Computed values

[PET-OMat-S (machine-learned potential)] NbTaO4 (Cmmm): volume = 12.2 Å³ per atom
[mBJ] ScPb2TaO6 (scandium lead tantalum oxide) (No. 12): hole mass (harmonic mean over directions) = 0.819 m_e
[r2SCAN] magnesium titanium trioxide (MgTiO3) (No. 12), +4.5% biaxial strain in the (001) plane: calculated band gap = 3.31 eV; vs measured: unstrained MgTiO3 (geikielite, R-3): band gap = 3.7 eV
[PET-OMAD-S (machine-learned potential)] elpasolite dicesium sodium yttrium hexachloride, at 1.5 GPa: volume = 28.5 Å³ per atom; vs measured: Cs2NaYCl6 (Fm-3m) at ambient pressure: volume = 30.97 Å³/atom (diffraction)
[r2SCAN+rVV10] TlI, sheet, +1.5% biaxial strain in its plane: mean distance to the nearest neighbour = 3.264 Å, height between the outermost atoms = 3.459 Å, shortest distance from Tl to its first shell of neighbours = 3.264 Å, longest distance from Tl to its first shell of neighbours = 3.529 Å
[r2SCAN] InGa5Sc2N8 (indium gallium scandium nitride) (No. 111): electron effective mass = 0.24 electron masses
[PBEsol] ordered Sn0.5Si0.5O2 (No. 65): volume = 10.0 Å³ per atom
[PBEsol] Co2PdPtCu4 intermetallic (No. 99), at 10 GPa: magnetic moment = 0.47 μB per atom
[r2SCAN] WRe3O12 (tungsten rhenium oxide) (No. 25) (remark: doubtful): density of states within about 0.4 eV of the Fermi level = 0.317 states/eV per atom
[PBEsol] PtNiGeSi (Pmc21), +1% uniaxial strain along [001]: volume = 14.1 Å³ per atom
[revPBE] LuAlTa2O8 (lutetium aluminum tantalum oxide) (No. 3): formation energy = -2.91 eV per atom
[PBEsol] B1 indium mononitride (remark: doubtful): density of states within about 0.2 eV of the Fermi level = 0.023 states/eV per atom
[r2SCAN] HfSnSe2Te2, 2D form: density of states within about 0.2 eV of the Fermi level = 0.244 states/eV per atom
[PBE] AgH4GaO4 (P2/m): hole mass (harmonic mean over directions) = 2.583 m_e
[PBEsol] Ba2ZrTiO6 (P4/mmm), at 6 GPa (remark: doubtful): hole mass (harmonic mean over directions) = 1.191 m_e
[LDA] Ge3N4 (P31c): formation energy = -0.47 eV per atom; vs measured: Ge3N4 (phase not stated): formation enthalpy = -0.0917 eV/atom (298 K)
[AM05] Fe3Co4Pt intermetallic (No. 65), +2.4% uniaxial strain along [001]: magnetic moment = 1.90 μB per atom
[LDA] Zn6MnO8 (zinc manganese oxide) (No. 225): magnetic moment = 0.20 μB per atom
[r2SCAN] Zr4CrN5 (zirconium chromium nitride) (No. 87): magnetic moment = 0.30 μB per atom
[PBEsol] Zr3Mn (P4/mmm): density of states within about 0.2 eV of the Fermi level = 1.329 states/eV per atom, mean Fermi velocity = 2.995 10⁵ m/s
[r2SCAN] ZrV5CN5 (No. 156), +1% biaxial strain in the (0001) plane: density of states within about 0.4 eV of the Fermi level = 0.433 states/eV per atom, energy relative to the unstrained cell = 3.715 meV/atom, mean in-plane stress, positive in tension = 6.453 GPa
[MACE-MPA-0 (machine-learned potential)] CaCdPb intermetallic (No. 189), -1% uniaxial strain along [1-100]: volume = 28.2 Å³ per atom
[PBE] LaRuCo2Ga6 intermetallic (No. 63): volume = 17.9 Å³ per atom
[PET-MAD-S 1.6 (machine-learned potential)] HfZr2NbN4 (hafnium zirconium niobium nitride) (No. 65): formation energy = -1.75 eV per atom